DFT results

With N12, we obtain for monoclinic Ga$_2$CdHf (space group C2/m, no. 12) a volume of 17.6 Å³/atom.
With PET-MAD-S 1.6 (machine-learned potential), we obtain for tetragonal SnIn$_4$S$_3$ (space group I4/mmm, no. 139) a volume of 23.6 Å³/atom.
With DFT-HSE06, we obtain for orthorhombic AlInYLa (space group Imm2, no. 44) a volume of 27.1 Å³/atom.
Calculations on ZrIr2Ga (space group I4/mmm) with SevenNet-l3i5 (machine-learned potential) yield a volume of 16.1 Å³/atom.
Calculations on monoclinic Ag$_2$CaSiSe$_2$S$_2$ (space group C2, no. 5) with TM yield a volume of 21.8 Å³/atom.
With DFT-PBEsol, we obtain for tetragonal TaTiC$_2$ (space group P4mm, no. 99) a volume of 10.5 Å³/atom.
Calculations on tetragonal AuZr$_4$Ge (space group I422, no. 97) with DFT-r2SCAN yield a volume of 20.7 Å³/atom.
Calculations on CdIn2PbAs4 (space group I-42m) with DFT-r2SCAN yield a volume of 29.2 Å³/atom.
Calculations on orthorhombic Sn$_2$V$_2$ZrHf (space group Cmcm, no. 63) with r²SCAN+D3(BJ)-ATM+SOC yield a volume of 19.1 Å³/atom.
Calculations on tetragonal ordered Li$_{0.25}$Na$_{0.75}$I (space group I-42m, no. 121) with DFT-PBEsol yield a volume of 40.5 Å³/atom.
Calculations on tetragonal CdLi$_2$SiSe$_4$ (space group I-4, no. 82) with rev-vdW-DF2 yield a volume of 24.6 Å³/atom.
With DFT-r2SCAN, we obtain for trigonal CdMg$_2$O$_3$ (space group P-3m1, no. 164) (at 6 GPa) a volume of 10.2 Å³/atom.
With PET-OMat-S (machine-learned potential), we obtain for tetragonal PbGa$_2$PdCa (space group I4mm, no. 107) a volume of 22.9 Å³/atom.
Calculations on orthorhombic TaY$_3$Se$_7$ (space group Cmcm, no. 63) with BEEF-vdW yield a volume of 27.2 Å³/atom.
With r²SCAN+rVV10, we obtain for 2H-WSe$_2$ (space group P6$_3$/mmc, no. 194) (+1.5% biaxial strain in the (0001) plane) a volume of 21.1 Å³/atom. In experiments on unstrained WSe2 (P63/mmc), the volume is 20.15 Å³/atom (diffraction).
Calculations on tetragonal Zn$_2$MgS$_2$Se (space group I-4m2, no. 119) with PET-OMAD-S+D3(BJ) (machine-learned potential) yield a volume of 20.7 Å³/atom.
With SevenNet-l3i5 (machine-learned potential), we obtain for Hf5Cd (space group P4/mmm) (+2% uniaxial strain along [100]) a volume of 22.4 Å³/atom.
Calculations on rhombohedral H$_3$OCl (space group R3m, no. 160) with DFT (LDA) (remark: doubtful: it relaxed to a cell whose proportions differ from the given one's by over 8%) yield a volume of 9.9 Å³/atom.
Calculations on NaRhSSe (space group R3m) with DFT-r2SCAN yield a volume of 19.2 Å³/atom.
With MACE-MPA-0 (machine-learned potential), we obtain for tetragonal HfLaNaO$_4$ (space group P4/nmm, no. 129) a volume of 15.1 Å³/atom.
Calculations on tetragonal GaPtCa$_2$N (space group P4/mmm, no. 123) with DFT (LDA) yield a volume of 18.0 Å³/atom.
Calculations on orthorhombic Pt$_4$MoNb (space group Pmmm, no. 47) with r²SCAN+SOC yield a volume of 15.4 Å³/atom.
With r²SCAN+D3(BJ)-ATM+SOC, we obtain for orthorhombic MoW$_2$Ta (space group Immm, no. 71) (at 16 GPa) a volume of 15.4 Å³/atom.
Calculations on tetragonal WO$_3$ (space group P-42$_1$m, no. 113) (+1.5% biaxial strain in the (001) plane) with DFT-HSE06 yield a volume of 14.0 Å³/atom. As measured, unstrained WO3 (P21/c) has a volume of 13.24 Å³/atom (diffraction).
With MACE-MPA-0 (machine-learned potential), we obtain for Be5Co (space group F-43m) a volume of 8.1 Å³/atom.
With DFT-r2SCAN, we obtain for orthorhombic Pt$_5$Mg (space group Cmmm, no. 65) (+0.75% uniaxial strain along [100]) a volume of 15.2 Å³/atom.
Calculations on tetragonal GaZn$_2$Y$_3$ (space group P4/mmm, no. 123) with r²SCAN+SOC yield a volume of 22.7 Å³/atom.
Calculations on rhombohedral PbSrTl$_2$Br$_6$ (space group R3, no. 146) with DFT-r2SCAN yield a volume of 39.0 Å³/atom.
With rigid-ion Morse (force field), we obtain for Mg5ZnO6 (space group P-6m2) (at 4 GPa) a volume of 10.9 Å³/atom.
Calculations on tetragonal Au$_2$MgSr (space group P4/mmm, no. 123) with r²SCAN+SOC yield a volume of 22.3 Å³/atom.
Calculations on monoclinic BiLaNa$_2$S$_4$ (space group P2/m, no. 10) with DFT-r2SCAN yield a volume of 24.7 Å³/atom.
With PET-OMat-S+D3(BJ) (machine-learned potential), we obtain for trigonal HfSSe (space group P3m1, no. 156) (-0.8% biaxial strain in the (0001) plane) a volume of 22.6 Å³/atom.